| compound | space group | system | experimental value | functional | remark | result |
|---|---|---|---|---|---|---|
| rhombohedral Co3Cu2Ti2 | R3m | - | - | SevenNet-l3i5 (machine-learned potential) | - | elastic constant C44 31.97 GPa; Poisson's ratio (Hill average) 0.425; longitudinal speed of sound in a polycrystal 5.253 km/s; transverse speed of sound in a polycrystal 1.900 km/s; elastic Debye temperature 276.1 K |
| cubic Co3Ga | Pm-3m | (001) plane strained biaxially by -2% | - | WC | - | density of states within about 0.2 eV of the Fermi level 1.575 states/eV per atom; mean Fermi velocity 1.542 10⁵ m/s; spin polarisation near the Fermi level -79.57 %; largest spin moment on one atom 1.387 μB; magnetocrystalline anisotropy (positive for an easy axis) -0.005 meV/atom; magnetocrystalline anisotropy per volume (positive for an easy axis) -0.072 MJ/m³ |
| monoclinic In4Ni3PdSr4 | Pm | (010) plane strained biaxially by +1% | - | SevenNet-l3i5 (machine-learned potential) | - | volume 24.6 Å³/atom |
| rhombohedral NiPdPt2Sc4 | R-3m | - | - | GGA-PBEsol | - | formation energy -0.97 eV/atom |
| Ca4SnTe5 | I4/mmm | at 1.5 GPa | - | PET-MAD-S 1.6 (machine-learned potential) | - | volume 31.4 Å³/atom |
| monoclinic Ge2Sc2Se7 | C2/m | - | - | GGA-PBEsol | - | formation energy -0.69 eV/atom |
| orthorhombic C4Hf5O | Immm | - | - | r²SCAN | - | density of states within about 0.2 eV of the Fermi level 0.168 states/eV per atom; shear modulus (Hill average) 182.9 GPa; Young's modulus (Hill average) 437.1 GPa; Poisson's ratio (Hill average) 0.195; longitudinal speed of sound in a polycrystal 6.134 km/s; transverse speed of sound in a polycrystal 3.776 km/s |
| Ga2Al3Sb5 | Cm | - | - | HSE | - | theoretical band gap 1.42 eV |
| tetragonal Ag3Ba2MgSn4 | P-4m2 | - | - | optB88-vdW | - | theoretical band gap 0.00 eV |
| trigonal As6BGa2In3 | P3m1 | - | - | PET-OMAD-S (machine-learned potential) | - | volume 23.9 Å³/atom |
| rhombohedral C3I3N3 | R-3c | under an applied pressure of 4.5 GPa | - | HSE06+D3 | doubtful | hole mass (harmonic mean over directions) 1.759 m_e |
| Sr2AuP | R3m | - | - | GGA-PBEsol | - | shear modulus (Hill average) 16.74 GPa; Young's modulus (Hill average) 43.22 GPa; elastic constant C11 58.56 GPa; elastic constant C12 25.76 GPa; elastic constant C13 22.40 GPa |
| orthorhombic GeNi3S4 | Pmm2 | - | - | GGA-PBEsol | - | formation energy -0.38 eV/atom |
| rhombohedral lutetium oxyfluoride (LuOF) | R-3m | - | - | HSE | - | theoretical smallest direct gap 6.957 eV; shear modulus (Hill average) 69.76 GPa; Young's modulus (Hill average) 181.3 GPa; elastic constant C11 253.3 GPa; elastic constant C12 109.5 GPa; elastic constant C13 106.8 GPa |
| cubic Ga3Pu | Pm-3m | - | - | GGA-PBEsol | - | magnetic moment 0.00 μB/atom |
| orthorhombic magnesium silicon nitride | - | under an applied pressure of 6 GPa | MgSiN2 (wurtzite-type superstructure, orthorhombic, Pna21) at ambient pressure: band gap 5.6 eV (powder, X-ray absorption and emission spectroscopy) | BLYP+D3 | - | theoretical band gap 4.83 eV |
| tetragonal Ca2In | I4/mmm | - | - | BEEF-vdW | - | formation energy -0.31 eV/atom |
| triclinic C2CuF6O6S2 | P-1 | ε_[010] = -0.5%, uniaxial | - | r2SCAN+D3(BJ) | - | magnetic moment 0.06 μB/atom |
| rhombohedral Ba2BiO6Ta | R-3 | shear strain of +3.6% between the [1-100] and [0001] directions | - | GGA-PBEsol | - | electron effective mass 0.47 m_e |
| orthorhombic ordered Ta0.5Nb0.5Pd2 | Cmmm | (001) plane strained biaxially by +1% | - | GGA-PBEsol | - | volume 15.8 Å³/atom |
| CaIrO3-type iron(III) oxide | - | (010) plane strained biaxially by -2.4% | unstrained Fe2O3 (R-3c): volume 10.04 Å³/atom (diffraction) | PET-OMat-S (machine-learned potential) | - | volume 9.6 Å³/atom |
| KAlO2 | P63/mmc | - | - | r²SCAN | - | hole mass (harmonic mean over directions) 2.164 m_e |
| monoclinic Mo3Ti4 | Cm | (010) plane strained biaxially by -1% | - | EAM (force field) | - | volume 16.5 Å³/atom |
| cubic HfO6PtSr2 | Fm-3m | under an applied pressure of 10 GPa | - | HSE | - | theoretical smallest direct gap 3.922 eV |